DFT results

compound & space group & case & theory & remark & result & experimental value \\
\hline
La$_{2}$Zn$_{2}$AsSbO$_{2}$ & P4mm & +0.8% biaxial strain in the (001) plane & MACE-MPA-0 (machine-learned potential) & - & frequency of the lowest Γ-point optical mode (negative values denote imaginary frequencies) 49.54 cm^-1 & - \\
TlIn$_{3}$Br$_{4}$ & Cmmm & - & GGA-PBEsol & - & V/N 34.5 Å^3/atom & - \\
LaAg$_{3}$Al$_{2}$ & Cmmm & - & r²SCAN & - & c lattice constant 4.498 angstrom; crystal density 7.093 g/cm3; average nearest-neighbor distance 2.815 angstrom & - \\
YScCTe & P$\bar{6}$m2 & - & GGA-PBEsol & - & E$_{f}$ -0.91 eV per atom & - \\
CsRbIn$_{2}$I$_{4}$ & C2 & - & BLYP & doubtful: it includes the strain energy of another functional's geometry & E$_{f}$ -1.14 eV per atom & - \\
Sc$_{2}$PBi & P6$_{3}$/mmc & at 1 GPa & HSE06 & without LO-TO splitting & highest-frequency Γ mode without LO–TO splitting 297 cm^-1 & - \\
In$_{3}$Al$_{3}$P$_{2}$Sb$_{4}$ & P3m1 & - & r²SCAN & - & V/N 29.1 Å^3/atom & - \\
BaSiF$_{6}$ & Fm$\bar{3}$m & - & r2SCAN+D4 & without LO-TO splitting & highest-frequency Γ mode without LO–TO splitting 710 cm^-1 & - \\
CuGePS & R3m & - & HISS & - & V/N 18.6 Å^3/atom & - \\
B11 TiAu & P4/nmm & - & HISS & - & computed bandgap energy 0.00 eV & - \\
Mg$_{2}$CdZnSe$_{4}$ & Amm2 & - & HSE06 & - & computed direct gap E$_{g}$,dir 2.562 eV & - \\
monoclinic As1 Br5 K2 & #5 & on the lattice of K2SbBr5 & optB88-vdW & - & computed direct gap E$_{g}$,dir 2.260 eV & - \\
half-Heusler YNiBi & F-43m & at 4 GPa & WC & doubtful: the gap is so narrow that the bands may be inverted & CBM effective mass 0.69 m₀ & - \\
NaYIn$_{2}$Br$_{6}$ & R3 & +5.4% shear strain between [0001] and [11-20] & PET-MAD-S 1.6 (machine-learned potential) & - & energy relative to the unstrained structure 2.356 meV/atom; shear stress component 0.385 GPa & - \\
AcAgOSe & P4/nmm & - & r²SCAN & - & static relative permittivity 19.5 & - \\
TaNi2Si3 & P-4m2 & - & SevenNet-l3i5 (machine-learned potential) & - & B$_{0}$ 184 GPa & - \\
rock salt GaN & - & +3% biaxial strain in the (110) plane & HSE06 & without LO-TO splitting & highest-frequency Γ mode without LO–TO splitting 230 cm^-1 & unstrained GaN (F-43m): highest zone-centre phonon 552 cm⁻¹ \\
ZrTa$_{2}$NbSi$_{2}$ & Cm & - & GGA-PBEsol & - & E$_{f}$ -0.65 eV per atom & - \\
In$_{3}$BN$_{2}$P$_{2}$ & P$\bar{4}$m2 & -0.75% biaxial strain in the (001) plane & HSE06 & - & density of states N(E) averaged over approximately E$_{F}$ ± 0.2 eV 0.061 states/eV per atom; energy relative to the unstrained structure 1.062 meV/atom; average of the two in-plane principal stresses (tension taken as positive) -1.348 GPa & - \\
Cd$_{3}$Cu & Pmm2 & - & HSE06 & - & V/N 19.0 Å^3/atom & - \\
Zr$_{2}$TaNbGe$_{2}$ & P$\bar{4}$m2 & - & revTPSS & - & E$_{f}$ -0.77 eV per atom & - \\
orthorhombic NiGe & Pnma & -2% biaxial strain in the (001) plane & r²SCAN & without LO-TO splitting & highest-frequency Γ mode without LO–TO splitting 291 cm^-1 & - \\
MgCd$_{2}$S$_{3}$ & P3m1 & - & WC & - & CBM effective mass 0.16 m₀ & - \\
ScNi$_{4}$Ga & F$\bar{4}$3m & - & PBEsol+DMFT & - & computed bandgap energy 0.00 eV & - \\
CaMgO2 & P4/nmm & - & DD-RSH-CAM & - & computed direct gap E$_{g}$,dir 6.105 eV & - \\
monoclinic Al2 S1 Se1 Te1 & #9 & - & SevenNet-l3i5 (machine-learned potential) & - & shear modulus (VRH average) 14.01 GPa; VRH Young's modulus 35.35 GPa; Hill-averaged Poisson ratio 0.262; aggregate compressional wave velocity V$_{P}$ 3.557 km/s; shear sound speed (polycrystalline) 2.021 km/s; Debye temperature from elastic constants 219.4 K & - \\
CsSnCl$_{3}$ & I4/mcm & on the lattice of CsSnBr3 & LDA & - & frequency of the lowest Γ-point optical mode (negative values denote imaginary frequencies) -123.5 cm^-1 & - \\
Zn2LaPtGa & I4mm & - & r²SCAN & - & computed bandgap energy 0.00 eV & - \\
TiGe$_{2}$ & I4/mmm & - & HSE06 & - & density of states N(E) averaged over approximately E$_{F}$ ± 0.2 eV 0.719 states/eV per atom; Fermi-surface average of v$_{F}$ 5.445 10⁵ m/s & - \\
1T-TiTe$_{2}$ & P$\bar{3}$m1 & - & r2SCAN+rVV10 & - & V/N 27.4 Å^3/atom & volume 26.76 Å³/atom (diffraction) \\
CaS$_{3}$ & Aea2 & -2.25% biaxial strain in the (001) plane & r2SCAN+D3(BJ)-ATM & doubtful & average high-frequency dielectric constant 5.753; mean long-wavelength refractive index 2.398 & - \\
B4 MgSe & - & +1.2% biaxial strain in the (11-20) plane & r2SCAN-L & - & energy relative to the unstrained structure 1.605 meV/atom; average of the two in-plane principal stresses (tension taken as positive) 0.937 GPa & - \\